crystal & space group & system & observed & method & result \\
\hline
AlNi$_{3}$Si$_{5}$Zn & #156 & - & - & DFT (r2SCAN) & calculated density 4.83 g cm⁻³; energy relative to the most stable decomposition products 208 meV per atom; cohesive energy 4.42 eV/atom; DOS at the Fermi level 0.24 per eV per atom \\
beta-Mg$_{2}$O$_{4}$Si & - & - & - & DFT (r2SCAN) & self-trapping energy for holes 1.04 eV; depth of the hole polaron level 2.48 eV \\
Mg$_{24}$Se$_{13}$Te$_{13}$Tl$_{2}$ & #146 & - & - & HSEsol & calculated energy gap 1.4 eV \\
Ca$_{2}$MgTe$_{3}$ & #36 & - & - & r2SCAN+rVV10 & formation energy -1.6 eV/atom \\
orthorhombic GeS & #62 & (100) face & GeS (orthorhombic (GeS-type, Pnma)): ionisation energy 5.7 eV (photoemission) & DFT (r2SCAN) & ionization potential 5.1 eV \\
Ba$_{2}$HfO$_{12}$Sr$_{2}$Zr$_{3}$ & #4 & - & - & hybrid DFT (HSE06) & calculated energy gap 5.0 eV \\
Cu3CdPd12S7 & R3m & (10-11) surface & - & RPBE & H adsorption energy (RPBE) -0.28 eV \\
LiLu2CuSe4 & R3m & - & - & r2SCAN+rVV10 & net spin moment 0.0 μB/atom \\
AsCaF$_{5}$O & #1 & - & - & hybrid DFT (HSE06) & calculated energy gap 5.7 eV \\
C$_{5}$Ca$_{2}$Ta$_{3}$ & #10 & - & - & DFT (r2SCAN) & formation energy -0.4 eV/atom \\
HfSn2S6 & P-31m & - & - & DD-RSH-CAM with spin-orbit coupling & calculated energy gap 1.8 eV \\
Ag$_{2}$MoO$_{5}$ & #2 & - & - & r2SCAN+U & volume per atom 14 Å^3/atom \\